First-principles data

| crystal | symmetry | case | theory | remark | result | measured |
|---|---|---|---|---|---|---|
| HfZrTi$_2$O$_8$ | Pm | +1.6% biaxial strain in the (001) plane | SevenNet-l3i5 (machine-learned potential) | - | average volume per atom 19 Å³/atom | - |
| WGeSi | I4mm | at 3 GPa | PBEsol | without LO-TO splitting | ω$_{max}$(Γ) 376 1/cm | - |
| Ni$_3$Sn$_2$Bi$_2$ | Cm | - | PBE | - | average volume per atom 20 Å³/atom | - |
| IrFe$_7$O$_{12}$ | C2/m | - | r2SCAN | - | maximum local spin moment 4.080 μ_B | - |
| rock-salt PbSe | Fm-3m | +2% biaxial strain in the (001) plane, other dimensions held | PBEsol | without LO-TO splitting | ω$_{max}$(Γ) 53 1/cm | unstrained PbSe (Fm-3m): zone-centre TO phonon = 44 cm⁻¹ (300 K) |
| Sr$_8$Sb$_4$OH$_2$ | I4/mmm | - | vdW-DF | - | effective mass of electrons 0.73 m_0 | - |
| K$_2$MnCo$_2$O$_4$ | Cc | - | PBE+U | - | average volume per atom 15 Å³/atom | - |
| H$_2$TiTeO$_6$ | R$\bar{3}$ | on the lattice of H2HfTeO6 | r2SCAN | - | theoretical smallest direct gap 2.612 eV | - |
| As$_2$Sb$_2$S$_3$Te$_3$ | Cm | - | LAK | doubtful: it includes the strain energy of another functional's geometry | E$_{form}$ 0.1 eV per atom | - |
| Na$_4$AuCoO$_5$ | Cmcm | - | r2SCAN | - | maximum local spin moment 2.920 μ_B | - |
| Sr$_2$MoCrO$_6$ | P4/mmm | - | LDA | not the ground state | theoretical electronic band gap 0.0 eV | - |
| InScAl$_2$N$_4$ | Pm | on the lattice of InGaAl2N4 | PBEsol | - | effective mass of electrons 0.27 m_0 | - |
| C3Si2 | R3m | +0.5% biaxial strain in the (0001) plane | GFN1-xTB (tight binding) | - | theoretical electronic band gap 1.0 eV | - |
| TaNbTe$_8$ | P422 | - | MACE-MPA-0 (machine-learned potential) | - | bulk modulus 42 GPa | - |
| YSc$_2$N$_3$ | C2/m | C2/m order with 44% unlike pairs | PBE | - | energy measured from that of the C2/m ordering with an unlike-pair fraction of 50% -7.086 meV per atom | - |
| ReMo3S4Se4 | P3m1 | (0001) biaxial strain, ε_∥ = +2%, ε_⊥ = 0 | GFN1-xTB (tight binding) | doubtful: it relaxed to a cell whose proportions differ from the given one's by over 8% | theoretical electronic band gap 0.0 eV | - |
| LiPb2ReO6 | Fm-3m | - | SevenNet-l3i5 (machine-learned potential) | - | average volume per atom 13 Å³/atom | - |
| LaCo2As2 | I4/mmm | -1.5% biaxial strain in the (001) plane | PBEsol | - | lattice parameter a 3.966 Å; c 10.57 Å; theoretical density 8.121 g/cm3; avg. NN distance r$_{NN}$ 2.478 Å; distance from arsenic to the closest atom in its first coordination shell 2.306 Å; distance from As to its farthest first-shell neighbor 2.306 Å | unstrained LaCo2As2 (I4/mmm): a = 4.044, c = 10.52 Å (298 K, diffraction) |
| NbW3S2Se6 | Cm | +1.6% biaxial strain in the (001) plane | PBE+D3(BJ) | - | average volume per atom 20 Å³/atom | - |
| Ti$_3$Co$_3$GeSi$_2$ | P$\bar{6}$2m | - | revTPSS | doubtful: it includes the strain energy of another functional's geometry | E$_{form}$ -0.8 eV per atom | - |
| AlAs | - | at 3 GPa | LDA | without LO-TO splitting | ω$_{max}$(Γ) 376 1/cm | AlAs (zinc blende, F-43m) at ambient pressure: highest zone-centre phonon = 363 cm⁻¹ (Raman) |
| Si | - | at 8 GPa | TPSS | - | Voigt–Reuss–Hill shear modulus 66.12 GPa; E$_{Hill}$ 168.6 GPa; C$_{11}$ 189.6 GPa; C$_{12}$ 92.25 GPa; C$_{44}$ 81.18 GPa | Si (Fd-3m) at ambient pressure: shear modulus = 64.1 GPa, Young's modulus = 165 GPa (single crystal, whisker), C11 = 167 GPa, C12 = 63.94 GPa (300 K); Si (diamond cubic, Fd-3m) at ambient pressure: C44 = 79.59 GPa (single crystal) |
| HfPtS$_4$ | P2/m | +2% biaxial strain in the (100) plane, other dimensions held | HSE06 | - | theoretical smallest direct gap 1.927 eV | - |
| Li$_4$V$_5$O$_{12}$ | P$\bar{3}$ | - | PBE+U | - | maximum local spin moment 1.790 μ_B | - |